Calculated properties

WC predicts that orthorhombic TiNiSi has a cell volume per atom of 12.9 A^3/atom. Experiment gives TiNiSi (Pnma) a volume of 13.19 Å³/atom (diffraction).
DFT-PBEsol gives caesium magnesium fluoride (CsMgF₃) (#221) (+3% strain along [111], no Poisson relaxation) a CBM effective mass of 0.43 m_0.
PBE+D3 gives sodium metagermanate (Na₂GeO₃) (#36) (remark: doubtful: it includes the strain energy of another functional's geometry) a ΔE_f of -1.82 eV atom⁻¹.
MACE-MPA-0 (machine-learned potential) gives Cs₂AuAsI₆ (#123) a G_Hill of 8.43 GPa, an isotropic Young's modulus in the Voigt–Reuss–Hill (VRH) scheme of 21.51 GPa, an elastic modulus C11 of 50.29 GPa, an elastic modulus C12 of 13.79 GPa, an elastic modulus C13 of 7.78 GPa and an elastic modulus C33 of 14.02 GPa.
DFT-r2SCAN gives ordered Ga₀.₅Al₀.₅As (#156) a cell volume per atom of 22.8 A^3/atom.
optB88-vdW predicts that zinc-blende InSb (F-43m) (+2% uniaxial strain along [001], other dimensions held) (remark: without LO-TO splitting) has a highest optical phonon frequency at Γ of 167 cm⁻¹. Experiment gives unstrained InSb (zincblende, F-43m) a highest zone-centre phonon of 179.6 cm⁻¹ (300 K, polarized micro-Raman).
SevenNet-0 (machine-learned potential) predicts that Sr₂Ca₂Bi₂O (#44) has a cell volume per atom of 30.2 A^3/atom.
DFT-r2SCAN predicts that Cu₄Ag₂GaSn (#38) (under biaxial strain of -1% in the (010) plane) has a maximum distance from Ag to its first-shell neighbors of 3.196 Å and a strain along the (010) plane normal of 1.827 %.